Calculated properties

| compound | space group | functional | volume [Å³ per atom] | measured |
|---|---|---|---|---|
| OsGe2 | C2/m, no. 12 | AM05 | 15.4 | - |
| Tl4Nb2S11 | P-1 | rVV10 | 26.2 | volume 25.44 Å³/atom (diffraction) |
| FeCuSe2 | P-42m, no. 111 | optB86b-vdW | 20.3 | FeCuSe2 (P-42c): volume 21.12 Å³/atom (diffraction) |
| Na2Be4B4O11 | P1, no. 1 | PBE0 | 9.6 | - |
| bcc Li | - | LAK | 20.9 | volume 21.61 Å³/atom (293 K, diffraction) |
| Cr5Si3 | I4/mcm | DFT-HSE06 | 13.6 | volume 12.18 Å³/atom (diffraction) |
| WK2O4 | C2/m, no. 12 | r2SCAN+D3 | 17.9 | volume 18.36 Å³/atom (diffraction) |
| BaB6 | Pm-3m, no. 221 | r2SCANh | 11.1 | volume 11.11 Å³/atom (diffraction) |
| A15 PbNb3 | - | revTPSS | 18.8 | volume 18.30 Å³/atom (diffraction) |
| FeB-type HfSi | Pnma, no. 62 | MS2 | 16.7 | volume 16.97 Å³/atom (diffraction) |
| tetragonal γ-AlLiO2 | - | DFT-HSE06 | 10.4 | volume 10.43 Å³/atom (345 K, diffraction) |
| MoBr3 | Pmmn, no. 59 | optB86b-vdW | 28.3 | volume 28.70 Å³/atom (298 K, diffraction) |
| rhombohedral FeBiO3 | - | revPBE+D3 | 12.4 | volume 12.48 Å³/atom (diffraction) |
| Au2Er | I4/mmm, no. 139 | HSEsol | 19.6 | volume 19.94 Å³/atom (diffraction) |
| rock-salt VO | Fm-3m | SCAN | 9.7 | volume 8.57 Å³/atom (diffraction) |
| CdYb2S4 thiospinel | - | BEEF-vdW | 26.0 | volume 24.24 Å³/atom (diffraction) |